Calculations on cubic ZrV₃N₄ (Pm-3m) with DFT (PBEsol) yield a density of 6.596 g/cm³, a mean distance to the nearest neighbour of 2.114 Å, a lattice constant a of 4.227 Å and a mean distance from the V site to its 6 nearest neighbours of 2.114 Å. With DFT (PBEsol), we obtain for 9R lithium metal (R-3m) a density of 0.569 g/cm³, a mean distance to the nearest neighbour of 3.047 Å, a lattice constant a of 3.047 Å, a lattice constant c of 22.69 Å and a shortest distance from Li to another atom of 3.047 Å. Measurements on it find a = 3.101, c = 22.765 Å (20 K, diffraction). Measurements on Li (bc cubic, Im-3m) find a density of 0.534 g/cm³ (293 K). With DFT (PBE), we obtain for trigonal Ti₂InS₃ (P-3m1) a density of 4.362 g/cm³, a mean distance to the nearest neighbour of 2.610 Å, a lattice constant a of 3.476 Å, a lattice constant c of 11.16 Å and a mean distance from the Ti site to its 6 nearest neighbours of 2.453 Å. With DFT (PBE), we obtain for orthorhombic InOH (Fddd) a density of 5.915 g/cm³, a mean distance to the nearest neighbour of 2.051 Å, a lattice constant a of 7.534 Å, a lattice constant b of 7.801 Å, a lattice constant c of 10.07 Å and a mean distance from the H site to its 2 nearest neighbours of 1.973 Å. With DFT (PBEsol), we obtain for cubic WSe₃ (tungsten triselenide) (Pm-3m) a density of 6.002 g/cm³, a mean distance to the nearest neighbour of 2.441 Å, a lattice constant a of 4.883 Å and a mean distance from the Se site to its 2 nearest neighbours of 2.441 Å. Calculations on Pt2IrAg (C2/m) with DFT (PBEsol) yield a density of 18.99 g/cm³, a mean distance to the nearest neighbour of 2.721 Å, a lattice constant a of 9.144 Å, a lattice constant b of 2.744 Å, a lattice constant c of 4.881 Å and a β of the conventional cell of 99.65 °. Calculations on tetragonal Cu₂CdPbS₄ (P4mm) with rev-vdW-DF2 yield a density of 5.585 g/cm³, a mean distance to the nearest neighbour of 2.455 Å, a lattice constant a of 4.717 Å, a lattice constant c of 7.684 Å and a mean distance from the S site to its first shell of neighbours of 2.450 Å. With DFT (PBE), we obtain for rhombohedral InAlO₃ (R32) (R32 order with 12% unlike pairs) a density of 5.752 g/cm³, a mean distance to the nearest neighbour of 1.981 Å, a lattice constant a of 5.170 Å and a lattice constant c of 28.41 Å. Calculations on ZnAl4 (Ccce) with DFT (PBEsol) yield a density of 3.299 g/cm³, a mean distance to the nearest neighbour of 2.528 Å, a lattice constant a of 5.631 Å, a lattice constant b of 11.24 Å, a lattice constant c of 5.515 Å and a mean distance from the Zn site to its 8 nearest neighbours of 2.572 Å. With DFT (PBEsol), we obtain for trigonal ordered Hg₀.₅Zn₀.₅S₀.₇₅Se₀.₂₅ (P3m1) a density of 6.376 g/cm³, a mean distance to the nearest neighbour of 2.412 Å, a lattice constant a of 3.991 Å, a lattice constant c of 13.35 Å and a mean distance from the Hg site to its 4 nearest neighbours of 2.563 Å. With DFT (LDA), we obtain for monoclinic CsYAl₈ (C2/m) a density of 3.416 g/cm³, a mean distance to the nearest neighbour of 2.734 Å, a lattice constant a of 11.99 Å, a lattice constant b of 4.410 Å, a lattice constant c of 8.619 Å and a β of the conventional cell of 111.0 °. With DFT (PBEsol), we obtain for tetragonal GaAl₂F₉ (P4/mmm) a density of 3.318 g/cm³. With DFT (PBE), we obtain for tetragonal CsSnClBr₂ (P4/mmm) a density of 3.786 g/cm³, a mean distance to the nearest neighbour of 3.116 Å, a lattice constant a of 5.924 Å, a lattice constant c of 5.586 Å and a mean distance from the Sn site to its 6 nearest neighbours of 2.906 Å. Calculations on trigonal ordered Zr₀.₅Hf₀.₅SSe (P-3m1) with PBE+D3(BJ) yield a density of 5.938 g/cm³, a mean distance to the nearest neighbour of 2.612 Å, a lattice constant a of 3.671 Å, a lattice constant c of 11.78 Å and a mean distance from the Hf site to its 6 nearest neighbours of 2.660 Å. With DFT (PBE), we obtain for willemite-II silicon nitride (I-43d) a density of 3.411 g/cm³, a mean distance to the nearest neighbour of 1.756 Å, a lattice constant a of 6.488 Å and a mean distance from the Si site to its 4 nearest neighbours of 1.756 Å. Experiment gives Si3N4 (hexagonal) a density of 3180 kg/m³. Calculations on tetragonal ordered Ge₀.₅Si₀.₅O₂ (P-4m2) (at 5 GPa) with DFT (PBEsol) yield a density of 4.541 g/cm³ and a mean distance to the nearest neighbour of 1.710 Å.